DFT results

According to r²SCAN, ErAu4 (I4/m, tetragonal) has an atomic volume of 19 Å^3/atom.
At the r²SCAN level, Rh3InH (Pm-3m) shows an atomic volume of 12 Å^3/atom.
According to r2SCAN+rVV10, Sr2Zn2SbAs3 (Imm2) has an atomic volume of 24 Å^3/atom.
According to r²SCAN, AgHg3Te3I (Amm2) has an atomic volume of 36 Å^3/atom.
According to r2SCAN+rVV10, CaPtSi (P213) has an atomic volume of 21 Å^3/atom.
According to vdW-DF-cx, InBi (P4/nmm) has an atomic volume of 29 Å^3/atom. When it is measured, the volume is 29.88 Å³/atom (diffraction).
At the r²SCAN level, ordered Mg0.5Zn0.5Te (F-43m, cubic) shows an atomic volume of 31 Å^3/atom.
At the r²SCAN level, Mo2B (I4/m, tetragonal) shows an atomic volume of 12 Å^3/atom. Experimentally, Mo2B (I4/mcm) has a volume of 12.15 Å³/atom (diffraction).
At the r²SCAN level, Li2Ge2NbB3O12 (I-4) shows an atomic volume of 11 Å^3/atom.
At the r2SCAN+rVV10 level, LaPdSnH2 (P6_3/mmc, hexagonal) shows an atomic volume of 16 Å^3/atom.
According to r²SCAN, Zr2SnB2 (Cmmm, orthorhombic) has an atomic volume of 16 Å^3/atom.
According to r2SCAN+rVV10, Sr3Bi4I2 (I4/mmm, tetragonal) has an atomic volume of 36 Å^3/atom.
At the r2SCAN+rVV10 level, Tl6SeCl4 (P4/mnc) shows an atomic volume of 29 Å^3/atom.
According to r²SCAN, K4Ca3(CO3)5 (P-62m) has an atomic volume of 15 Å^3/atom.
According to r2SCAN+rVV10, PaSiTe (I4/mmm, tetragonal) has an atomic volume of 24 Å^3/atom.
At the r2SCAN+rVV10 level, CsBiSb (C2/m, monoclinic) shows an atomic volume of 45 Å^3/atom.